compound & symmetry & system & method & remark & result & expt. \\
\hline
GaSiTe & R-3m & - & r2SCAN & - & G-modulus 18 GPa; Young's modulus 44 GPa & - \\
CsI2 & I4/mmm & - & r2SCAN+rVV10 & - & density ρ 4.13 g/cm^3; formation energy with respect to competing phases 38 meV/atom; cohesive energy 2.43 eV per atom & - \\
La3O3Se & R-3 & - & r2SCAN+rVV10 & - & G-modulus 44 GPa; Young's modulus 113 GPa & - \\
InSbTe2 & R3m & - & r2SCAN+rVV10 & - & bulk modulus B_0 25 GPa & - \\
BaLaH5 & I41md & - & r2SCAN & - & volume per atom 14.5 Å3/atom & - \\
ordered Hf0.875Ti0.125O2(111) & P-1 & - & r2SCAN & - & valence band maximum below the vacuum level 6.86 eV & - \\
Hf3SiN & Cmcm & - & r2SCAN & - & bulk modulus B_0 186 GPa & - \\
La3Sc & Pm-3m & - & r2SCAN+rVV10 & - & density ρ 5.80 g/cm^3; formation energy with respect to competing phases 46 meV/atom; cohesive energy 4.18 eV per atom; N(E_F) 1.13 per eV per atom & - \\
TiV2 & I4/mmm & - & PBEsol & - & formation energy from the elements 0.04 eV per atom & - \\
monoclinic Ni3(AsO4)2 & - & - & r2SCAN+U & - & formation energy from the elements -1.41 eV per atom & Ni3(AsO4)2 (phase not stated): formation enthalpy -1849.3 kJ/mol, or -1.4744 eV/atom (298.15 K) \\
Sr2Ti6O13 & C2/m & neutral O-site vacancy (V_O), oxygen chemical potential at its upper limit & r2SCAN & - & E_form 5.84 eV & - \\
Bi6RuO12 & P-1 & - & r2SCAN & - & formation energy from the elements -1.21 eV per atom & - \\
La3ZnO6 & Cmc21 & - & r2SCAN & - & maximum on-site magnetic moment 0.46 Bohr magnetons; μ_0M_s 0.07 T; energetic preference for ferromagnetism over the lowest-lying alternative ordering 4 meV per magnetic atom & - \\
TiSn2O6 & P42/mnm & - & r2SCAN & - & bulk modulus B_0 217 GPa & - \\
stibnite-type BiSbSe3 & - & - & G0W0 with the Wannier-Mott model (from r2SCAN) & estimated for the indirect exciton, with the direct one at 1.48 eV, and with the binding by the Wannier-Mott model & calculated G0W0+BSE optical gap 1.41 eV & - \\
BaZn2As2 & P-3m1 & interstitial H (H_i) & the study of a defect (r2SCAN, against HSE06's band edges) & - & E_form (mid-gap Fermi level, growth conditions favoring the defect) 1.37 eV & - \\
KInTe2(100) & I4/mcm & - & r2SCAN+rVV10 & about 2.2 eV less on a face of like energy & EA (semi-local DFT) 4.22 eV; depth of the valence band maximum below the vacuum level in semilocal DFT 5.51 eV & - \\
Ca4ZnO5 & I4 & (130) surface & r2SCAN & - & valence band maximum below the vacuum level 4.19 eV & - \\
Sc7Rh2Te2 & Imm2 & - & r2SCAN+rVV10 & - & volume per atom 21.8 Å3/atom & - \\
Ba4CaPdSi8B4O28 & Fmm2 & - & PBE0 & - & calculated electronic band gap 5.05 eV & - \\
Y4Sb3(310) & I-43d & - & r2SCAN & - & surface energy γ 0.96 J m-2 & - \\
Sc2AgSe & Cmcm & - & r2SCAN & - & net magnetization 0.00 μ_B/atom & - \\
Ce3As2S & Immm & - & r2SCAN & - & formation energy from the elements -1.98 eV per atom & - \\
Y5Pb3 & P63/mcm & - & r2SCAN & - & volume per atom 29.4 Å3/atom & - \\
Na6ZnS4 & P63mc & - & DD-RSH-CAM with spin-orbit coupling & - & calculated electronic band gap 4.47 eV & band gap 3.47 eV (diffuse reflectance) \\
Pb3TeSe2 & P-3m1 & - & r2SCAN+rVV10 & - & density ρ 8.18 g/cm^3; formation energy with respect to competing phases 7 meV/atom; cohesive energy 3.45 eV per atom & - \\
ZrNbTc2 & Fm-3m & - & r2SCAN & - & volume per atom 16.7 Å3/atom & - \\
Zn4TeSe3 & Pmm2 & - & r2SCAN+rVV10 & - & hydrogenic donor binding energy 18.7 meV; a_B* of a hydrogen-like donor 39.6 Å; static relative permittivity ε_r screening a point charge 9.7 & - \\
Ca2Zn2P3(001) & C2/m & - & r2SCAN & - & surface energy γ 0.88 J m-2 & - \\
Ti2Ni3Be(11-22) & P63/mmc & - & r2SCAN & - & surface energy γ 2.37 J m-2 & - \\
Y3BiO6 & R-3 & Pd-for-Y substitution (Pd_Y) & the study of a defect (r2SCAN, against HSE06's band edges) & - & E_form (mid-gap Fermi level, growth conditions favoring the defect) -0.88 eV & - \\
In6S7 & P21/m & - & r2SCAN+rVV10 & - & bulk modulus B_0 49 GPa & - \\